First-principles data

NbVO4 (space group Cmmm), +0.75% uniaxial strain along [001] by HSE → largest spin moment on one atom 1.822 μB
Sn2TiZrO6 (space group P4/mmm) by SevenNet-l3i5 (machine-learned potential) → formation energy -2.21 eV per atom
MgCdZn2O4 (space group P3m1), +1.5% biaxial strain in the (0001) plane by MACE-MPA-0 (machine-learned potential) → volume 13.6 Å³ per atom
LaRuSi (space group P4/nmm), -1.5% biaxial strain in the (001) plane by GGA-PBEsol → density of states within about 0.2 eV of the Fermi level 0.739 states/eV per atom, energy relative to the unstrained cell 7.364 meV/atom, mean in-plane stress, positive in tension -3.655 GPa
Ta2Cr3NbC6 (space group Pmmm), -0.75% uniaxial strain along [010] by GGA-PBEsol → lattice constant a 3.061 Å, lattice constant b 4.257 Å, lattice constant c 9.181 Å, density 9.478 g/cm³, mean distance to the nearest neighbour 2.128 Å, shortest distance from Nb to its first shell of neighbours 2.128 Å
LiPtInGa (space group F-43m), on the lattice of LiPtAgGa by WC → density of states within about 0.2 eV of the Fermi level 0.237 states/eV per atom, mean Fermi velocity 10.57 10⁵ m/s
ordered GaP0.5As0.5 (space group P-4m2, No. 115), on the lattice of Al2PAs by GFN1-xTB (tight binding) → elastic constant C44 49.18 GPa, Poisson's ratio (Hill average) 0.321, longitudinal speed of sound in a polycrystal 5.466 km/s, transverse speed of sound in a polycrystal 2.808 km/s, elastic Debye temperature 336.7 K
Pb2CGe (space group Cm) by GGA-PBE → density 8.459 g/cm³, mean distance to the nearest neighbour 2.437 Å, lattice constant a 12.65 Å, lattice constant b 3.816 Å, lattice constant c 12.34 Å, β of the conventional cell 99.20 °
ordered In0.4Al0.6N (space group R3m, No. 160), +2% biaxial strain in the (0001) plane, other dimensions held by GGA-PBEsol → mean distance to the nearest neighbour 1.951 Å, shortest distance from Al to its first shell of neighbours 1.873 Å, longest distance from Al to its first shell of neighbours 2.006 Å
Sn2S2SeTe (space group P3m1, No. 156), on the lattice of Mo2S2SeTe by LDA (remark: doubtful) → density of states within about 0.4 eV of the Fermi level 0.497 states/eV per atom
FeB-type YNi (space group Pnma, No. 62), -0.8% biaxial strain in the (001) plane by MACE-MPA-0 (machine-learned potential) → energy relative to the unstrained cell 0.820 meV/atom, mean in-plane stress, positive in tension -0.821 GPa
Sn2Si3C2Ge3 (space group Imm2, No. 44) by GGA-PBE → volume 18.8 Å³ per atom
AlIn4GaTe3Se3, 2D form, -1.5% biaxial strain in its plane by rSCAN → calculated smallest direct gap 2.283 eV
ZrSSe, sheet by HSEsol (remark: doubtful) → electron affinity 4.98 eV
In2GaAlN4 (space group P3m1) by GGA-PBE → hole mass (harmonic mean over directions) 0.245 m_e
Ga5Al3P3As5 (space group P3m1) by PET-OMAD-S (machine-learned potential) → bulk modulus 69 GPa
ZnCr2O4 (space group Fd-3m, No. 227) by MACE-MPA-0 (machine-learned potential) (remark: not the ground state) → lowest optical phonon at the zone centre (negative if imaginary) 155.8 cm⁻¹
GeSiSb2O (space group Cc, No. 9), +2% uniaxial strain along [001] by GGA-PBEsol → longest distance from O to its first shell of neighbours 1.864 Å, mean transverse strain 0.042 %
ReMoSe2S2 (space group P3m1, No. 156) by r2SCAN+rVV10 → density of states at the Fermi level 0.510 states/eV per atom
TaMoS4 (space group P-6m2, No. 187), +2% biaxial strain in the (0001) plane by PBE+D3(BJ) → lattice constant a 3.292 Å, lattice constant c 11.93 Å, density 6.005 g/cm³, mean distance to the nearest neighbour 2.449 Å, shortest distance from Ta to its first shell of neighbours 2.466 Å, longest distance from Ta to its first shell of neighbours 2.466 Å
In2GaAs3 (space group Imm2) by LDA → formation energy -0.23 eV per atom
TiW (space group Pm-3m, No. 221), -1% biaxial strain in the (001) plane by PET-OMAD-S (machine-learned potential) (remark: without LO-TO splitting) → highest zone-center phonon frequency 270 cm⁻¹
VSSe (space group P-6m2, No. 187), -2% biaxial strain in the (0001) plane by r2SCAN+rVV10 → density of states within about 0.2 eV of the Fermi level 0.270 states/eV per atom, spin polarisation near the Fermi level -14.99 %, largest spin moment on one atom 0.986 μB
Li2TaNbO6 (space group P4/mmm, No. 123) by HSE → calculated smallest direct gap 3.468 eV
delafossite CuScO2 (space group R-3m) by GW (G₀W₀@PBE) → calculated band gap 3.49 eV [observed: optical gap 3.88 eV (3-layer polytype, powder, UV-vis absorption spectra)]
YScGaN3 (space group P3m1) by GGA-PBEsol → volume 11.6 Å³ per atom
PtAs2 (space group Pa-3, No. 205) by SevenNet-0 (machine-learned potential) → bulk modulus 133 GPa [observed: bulk modulus 224 GPa (cubic pyrite, powder, synchrotron X-ray diffraction in diamond anvil cell)]
GaCoO3 (space group Pm-3m), on the lattice of InCoO3 by r²SCAN (remark: doubtful) → net magnetic moment 0.36 μB per atom
HfNbC2 (space group R-3m, No. 166) by r²SCAN → volume 11.8 Å³ per atom
tetragonal MoB by GGA-PBEsol (remark: doubtful: the average over energy may be far from the value at the Fermi level itself, and can even change the other way) → density of states within about 0.2 eV of the Fermi level 0.323 states/eV per atom
Na2HgSiO4 (space group C2221, No. 20) by LAK (remark: doubtful: it includes the strain energy of another functional's geometry) → formation energy -1.99 eV per atom
SnSSe (space group P-3m1, No. 164), -2.4% biaxial strain in the (0001) plane by GW (G₀W₀@PBEsol) → calculated band gap 1.16 eV [observed: SnSSe (alloy, P-3m1): band gap 1.59 eV (nanostructure, diffuse reflectance)]